Calculated properties

1. Cu<sub>3</sub>Se<sub>4</sub> [R-3m, rhombohedral]: optB86b-vdW V/N 20.4 Å^3/atom
2. Ge<sub>3</sub>NV<sub>5</sub> [P6<sub>3</sub>/mcm, hexagonal]: r2SCAN V/N 12.8 Å^3/atom
3. PtTe [P-3m1, trigonal]: r2SCAN+D4 V/N 23.6 Å^3/atom; vs lab value: PtTe (P63/mmc): volume 19.93 Å³/atom (diffraction)
4. AlZr<sub>7</sub> [Fm-3m, cubic]: r2SCAN V/N 22.4 Å^3/atom
5. Al<sub>6</sub>O<sub>12</sub>Te [C2/m, monoclinic]: HSE06 V/N 9.9 Å^3/atom
6. Mg<sub>5</sub>Sb<sub>12</sub>Sn<sub>6</sub>Zn [I-4, tetragonal]: r2SCAN V/N 34.2 Å^3/atom
7. La2Co3Al9 [Cmcm]: r2SCAN V/N 16.6 Å^3/atom
8. Ca<sub>3</sub>GeO [Pnma, orthorhombic]: r2SCAN V/N 20.9 Å^3/atom; vs lab value: volume 21.12 Å³/atom (diffraction)
9. Y2Ir2O7 [Fd-3m]: r2SCAN V/N 11.9 Å^3/atom
10. Cs3AsS3 [P213]: r2SCAN+rVV10 V/N 37.0 Å^3/atom
11. I<sub>2</sub>InRb [Pnma, orthorhombic]: HSE06+D3 V/N 41.8 Å^3/atom
12. Sc4CON2 [P-3m1]: PBEsol V/N 11.4 Å^3/atom
13. BaBi<sub>2</sub> [Cmcm, orthorhombic]: PBEsol V/N 35.3 Å^3/atom
14. Nb3V3O8 [P-1]: r2SCAN+U V/N 11.2 Å^3/atom
15. GaN<sub>2</sub>OP [Cm, monoclinic]: r2SCAN V/N 12.5 Å^3/atom
16. O<sub>5</sub>Sb<sub>2</sub>Sr<sub>2</sub> [P2<sub>1</sub>/m, monoclinic]: r2SCAN V/N 18.3 Å^3/atom